DFT results

formula  symmetry  theory  remark  result  observed
Cs5GdO3Te  Cm  PBE  -  calculated least direct gap 1.64 eV  -
SrCrHO2  Pmma  r²SCAN  -  calculated least direct gap 1.48 eV  -
Rb2ThBr6  P-3m1  r2SCAN+rVV10  -  calculated least direct gap 4.31 eV  -
K4Ag3O4  C2/m  r²SCAN  -  calculated least direct gap 0.78 eV  -
Cs13Fe4O17  P1  r2SCAN+U  -  calculated least direct gap 0.36 eV  -
cesium bismuth molybdate (CsBiMo2O8)  P-3  r2SCAN+rVV10  -  calculated least direct gap 3.77 eV  -
AgHgSBr  Pmma  PBE  -  calculated least direct gap 1.32 eV  -
Bi2GaAlO6  Cm  HSE06  -  calculated least direct gap 3.84 eV  -
half-Heusler ThNiSn  -  HSE06  -  calculated least direct gap 0.62 eV  -
YScH2Br4  Pm  HSE06  -  calculated least direct gap 3.96 eV  -
BaPbBr4  P21/m  HSE06  -  calculated least direct gap 4.19 eV  -
potassium copper trichloride (KCuCl3)  Cmcm  HSE06  -  calculated least direct gap 2.54 eV  -
vanadium(III) oxybromide (VOBr)  Pmmn  HSE06  -  calculated least direct gap 2.95 eV  -
Ra3Tm4O9  R-3  HSE06  4f levels left out  calculated least direct gap 4.72 eV  -
K3Ca2H7  I4/mmm  r²SCAN  -  calculated least direct gap 3.77 eV  -
sodium bisulfate (NaHSO4)  P1  r²SCAN  -  calculated least direct gap 6.71 eV  -
Ge2W5As2Te10  P3m1  HSE06  -  calculated least direct gap 1.31 eV  -
Mn(CN)2  P-43m  r²SCAN  -  calculated least direct gap 3.24 eV  -
BiHg3Br3  P31m  HSE06  -  calculated least direct gap 2.38 eV  -
Rb2KYF6  Fm-3m  HSE06  -  calculated least direct gap 8.24 eV  -
cesium sodium lanthanum bromide (Cs2NaLaBr6)  I4/m  HSEsol  -  calculated least direct gap 5.66 eV; density 4.01 g/cm³  Cs2NaLaBr6 (elpasolite): density 3.93 g/cm³ (single crystal, Ce-doped)
TlYTe2  R-3m  HSE06  -  calculated least direct gap 2.00 eV  -
CsLiCd3S4  R3m  HSE06  -  calculated least direct gap 2.41 eV; density 4.32 g/cm³; energy above competing phases 39 meV/atom  -
Ge2SeS  Pm  HSE06  -  calculated least direct gap 1.61 eV  Ge2SeS (alloy, Pnma): smallest direct gap 1.38 eV (polarised absorption and photoreflectance)